At the DFT-r2SCAN level, Se_Te (next to 3 Hg and 1 Zn) in ordered Hg0.5Zn0.5Te (Pmn2_1) (1 out of 16) shows a lattice constant a of 4.452 Å, a lattice constant b of 8.927 Å, a lattice constant c of 6.323 Å, a mean distance from the doped site to its 4 nearest neighbours of 2.650 Å and a change in volume per atom of -1.172 %.
At the DFT-r2SCAN level, Ba4In2O (P21/m) shows a lattice constant a of 8.504 Å, a lattice constant b of 7.547 Å and a lattice constant c of 9.175 Å.
At the r2SCAN+D3(BJ) level, ordered Hf0.25Zr0.75S1.5Se0.5 (P2/m) shows a lattice constant a of 6.386 Å, a lattice constant b of 3.692 Å, a lattice constant c of 11.92 Å and a β of the conventional cell of 90.13 °.
At the DFT-HSE06 level, S_O in K2H2MnOF5 (P2_1/m) (1 out of 4) (remark: not the ground state) shows a lattice constant a of 6.293 Å, a lattice constant b of 8.187 Å, a lattice constant c of 6.341 Å, a mean distance from the doped site to its 2 nearest neighbours of 1.352 Å and a change in volume per atom of 2.910 %.
At the DFT-r2SCAN level, Ta substituting for Ti in δ′-Ti2N (I41/amd) (1 in 20) shows a lattice constant a of 4.139 Å, a lattice constant c of 8.840 Å, a mean distance from the doped site to its 3 nearest neighbours of 2.123 Å and a change in volume per atom of 0.368 %.
According to DFT-PBEsol, Cl_O (site 4 of 4) in UCu2P2O10 (C2/m) (1 out of 20) has a lattice constant a of 14.30 Å, a lattice constant b of 5.867 Å, a lattice constant c of 5.088 Å, a mean distance from the doped site to its nearest neighbour of 2.066 Å and a change in volume per atom of 4.108 %.
According to DFT-r2SCAN, Si7C4Ge3 (P1) has a lattice constant a of 3.376 Å, a lattice constant b of 4.824 Å and a lattice constant c of 12.53 Å.
At the DFT-HSE06 level, P_Se in Rb2ZnGeSe4 (I-42m) (1 out of 16) shows a lattice constant a of 8.352 Å, a lattice constant c of 6.659 Å, a mean distance from the doped site to its 2 nearest neighbours of 2.370 Å and a change in volume per atom of -0.131 %.
At the DFT-r2SCAN level, B_C in Sc4GeC2Bi (P-6m2) (1 out of 8) shows a lattice constant a of 3.415 Å, a lattice constant c of 14.33 Å, a mean distance from the doped site to its 6 nearest neighbours of 2.350 Å and a change in volume per atom of 1.549 %.
According to DFT-r2SCAN, Cd_In (site 1 of 2) in CsInBr3 (I4/mmm) (1 out of 6) has a lattice constant a of 8.062 Å, a lattice constant c of 11.43 Å, a mean distance from the doped site to its 6 nearest neighbours of 2.796 Å and a change in volume per atom of -3.006 %.
At the DFT-r2SCAN level, Fe_Ni in Ni2As (Fm-3m) (1 out of 16) shows a lattice constant a of 5.429 Å, a mean distance from the doped site to its 4 nearest neighbours of 2.341 Å and a change in volume per atom of 0.473 %.
According to DFT-PBEsol, alpha-bismuth triborate (C2) has a lattice constant a of 7.020 Å, a lattice constant b of 5.210 Å, a lattice constant c of 6.565 Å, a density of 4.835 g/cm³, a mean distance to the nearest neighbour of 1.452 Å and a β of the conventional cell of 105.2 °. As measured, BiB3O6 (C2) has a = 7.12, b = 4.995, c = 6.508 Å (four-circle X-ray diffraction, on the paper's own axes) and a density of 5.033 g/cm³ (α, single crystal).
According to DFT-PBEsol, Ti2AgAuZn4 (P4/mmm) has a lattice constant a of 3.941 Å, a lattice constant c of 3.928 Å, a density of 9.011 g/cm³, a mean distance to the nearest neighbour of 2.780 Å, a mean distance from Au to its 12 nearest neighbours of 2.786 Å and a mean distance from Ag to its 12 nearest neighbours of 2.781 Å.
At the DFT-HSE06 level, ordered In0.2Al0.8P0.6As0.4 (Imm2) shows a lattice constant a of 3.983 Å, a lattice constant b of 19.91 Å, a lattice constant c of 5.638 Å, a density of 3.458 g/cm³, a mean distance to the nearest neighbour of 2.398 Å and a mean distance from Al to its 4 nearest neighbours of 2.416 Å.
At the DFT-r2SCAN level, B20 PdAl shows a lattice constant a of 4.865 Å. When it is measured, a = 4.867 Å (FeSi type (B20), high-temperature phase).
According to DFT-r2SCAN, TaIrSi (Pnma) has a lattice constant a of 6.399 Å, a lattice constant b of 3.781 Å and a lattice constant c of 7.275 Å. When it is measured, a = 6.381, b = 3.787, c = 7.268 Å (diffraction, on the paper's own axes).
According to DFT-r2SCAN, NaHgSe (C2/m) has a lattice constant a of 7.330 Å, a lattice constant b of 5.391 Å and a lattice constant c of 8.705 Å.
At the DFT-HSE06 level, N_O (site 3 of 3) in Rb2LiAsO4 (Cmc2_1) (1 out of 24) shows a lattice constant a of 5.830 Å, a lattice constant b of 11.88 Å, a lattice constant c of 7.922 Å, a mean distance from the doped site to its 2 nearest neighbours of 1.890 Å and a change in volume per atom of 0.463 %.
At the DFT-r2SCAN level, Zr6MnSn2 (P-62m) shows a lattice constant a of 8.020 Å and a lattice constant c of 3.470 Å.
According to DFT-r2SCAN, YSc2Hf3N6 (C2/m) has a lattice constant a of 5.587 Å, a lattice constant b of 9.677 Å, a lattice constant c of 5.618 Å, a density of 9.250 g/cm³, a mean distance to the nearest neighbour of 2.234 Å and a β of the conventional cell of 109.3 °.
At the DFT-HSE06 level, TiGeO4 (C2/m) shows a lattice constant a of 10.04 Å, a lattice constant b of 3.752 Å, a lattice constant c of 7.435 Å, a density of 4.718 g/cm³, a mean distance to the nearest neighbour of 1.890 Å and a β of the conventional cell of 111.9 °.
According to DFT-r2SCAN, N_O (3-fold site) in V2O5 (vanadium pentoxide) (C2/m) (1 out of 20) has a lattice constant a of 11.54 Å, a lattice constant b of 3.573 Å, a lattice constant c of 4.293 Å, a mean distance from the doped site to its 3 nearest neighbours of 1.963 Å and a change in volume per atom of -0.873 %.
At the DFT-r2SCAN level, MoPt2Ge3 (Pmc2_1) shows a lattice constant a of 3.617 Å, a lattice constant b of 9.394 Å and a lattice constant c of 5.625 Å.
According to DFT-PBEsol, Nb8W2Mo (C2/m) has a lattice constant a of 13.36 Å, a lattice constant b of 4.562 Å, a lattice constant c of 7.048 Å, a density of 10.81 g/cm³, a mean distance to the nearest neighbour of 2.761 Å and a β of the conventional cell of 120.3 °.